First-principles data

* CsRbAu2 in Fm-3m: GGA-PBE net magnetic moment 0.00 μB per atom
* TlHgF3 in Pm-3m: r2SCAN+rVV10 net magnetic moment 0.00 μB per atom
* 1T-TiTe₂: GGA-PBE net magnetic moment 0.00 μB per atom
* hexagonal SmCd₃ in P6₃/mmc: r²SCAN (remark: 4f moments left out) net magnetic moment 0.00 μB per atom
* cubic NbCoGa₈ in Pm3̄m: r²SCAN net magnetic moment 0.00 μB per atom
* trigonal CsAg₃S₂ in P3̄m1: r²SCAN net magnetic moment 0.00 μB per atom
* MgAu2Sn in Fm-3m: GGA-PBE net magnetic moment 0.00 μB per atom
* BeMnAlO4 in P212121: r2SCAN+U net magnetic moment 0.00 μB per atom
* tetragonal CaCuN in I4/mmm: r²SCAN net magnetic moment 0.00 μB per atom
* orthorhombic Y₃Rh₈B₆ in Fmmm: r²SCAN net magnetic moment 0.00 μB per atom
* monoclinic Mg₂NiMn₃O₈ in Cm: r²SCAN net magnetic moment 0.00 μB per atom
* monoclinic Co₃F₈ in P2: r2SCAN+U net magnetic moment 0.00 μB per atom
* orthorhombic NdIrGe in Pnma: GGA-PBE (remark: 4f moments left out) net magnetic moment 0.00 μB per atom
* orthorhombic LaBiNi₂O₆ in Pmc2₁: r2SCAN+U net magnetic moment 0.20 μB per atom
* monoclinic Pb₃BrF₅ in P2₁/m: GGA-PBE net magnetic moment 0.00 μB per atom
* tetragonal Se₄O₈ in I4̄: r2SCAN+D4 net magnetic moment 0.00 μB per atom
* orthorhombic CsCr₂F₅ in Cmmm: r2SCAN+U net magnetic moment 0.00 μB per atom
* tetragonal YPdBC in P4/nmm: r2SCAN+rVV10 net magnetic moment 0.00 μB per atom
* hexagonal SrCo₂H₆ in P6₃/mcm: r²SCAN (remark: the magnetic order is undecided) net magnetic moment 0.22 μB per atom
* orthorhombic BaNiGe in Pnma: r2SCAN+rVV10 net magnetic moment 0.00 μB per atom
* Sr2Sn(OH)8 in P21/c: r2SCAN+rVV10 net magnetic moment 0.00 μB per atom
* fct FePt: r²SCAN net magnetic moment 1.78 μB per atom [observed: net moment = 1.7 μB/atom]
* carrollite (CuCo₂S₄): GGA-PBE net magnetic moment 0.00 μB per atom
* trigonal ZnHfN₂ in P3m1: GGA-PBE net magnetic moment 0.00 μB per atom